formula & symmetry & system & lab value & theory & remark & result \\
\hline
Na$_2$MgSnTe$_4$ & C2, #5 & (1 1 0) surface plane & - & r2SCAN+rVV10 & may be polar & E$_{surf}$ 0.3 J/m² \\
Ca$_2$Si$_5$N$_8$ & Cc, #9 & - & - & HSE06 & - & enthalpy of formation -1.3 eV per atom \\
NaAsS$_2$ & P2$_1$/c, #14 & - & band gap = 2.23 eV & HSE06 & - & calculated electronic band gap 2.1 eV \\
BaAgP & P63/mmc & - & volume = 25.76 Å³/atom (diffraction) & r2SCAN+rVV10 & - & atomic volume 26 Å³ per atom \\
ZrSnSe$_4$ & Imm2, #44 & - & - & perturbation theory (r2SCAN) & - & ε$_{inf}$ specified in the AMSET settings 8.8 \\
rocksalt ThN & Fm$\bar{3}$m, #225 & - & - & derived from Eliashberg theory (on r2SCAN's linear response, with PBEsol's spin-orbit correction) & - & depairing current density J$_d$ of the defect-free crystal 97.2 MA/cm² \\
ordered Hf$_{0.5}$Zr$_{1.5}$C & R$\bar{3}$m, #166 & - & - & r2SCAN & - & enthalpy of formation -0.7 eV per atom \\
TiVB$_3$ & Cmcm, #63 & (0 1 0) surface plane & - & r2SCAN & - & E$_{surf}$ 4.0 J/m² \\
LuAP (LuAlO$_3$) & - & - & - & r2SCAN+rVV10 & - & shear modulus of elasticity 131 GPa; elastic modulus (E) 329 GPa \\
CaV$_2$O$_6$ & C2/m, #12 & - & - & r2SCAN & - & D$_{calc}$ 3.10 g cm⁻³; formation energy ΔE$_{cp}$ relative to the most competing phases -15 meV per atom; crystal binding energy relative to isolated atoms 5.97 eV per atom \\
YScB$_4$ & P6/mmm, #191 & (0001) surface plane & - & r2SCAN & - & E$_{surf}$ 2.7 J/m² \\
Ti$_4$ON & I4$_1$md, #109 & - & - & r2SCAN & - & magnetic moment per atom 0.0 μB/atom \\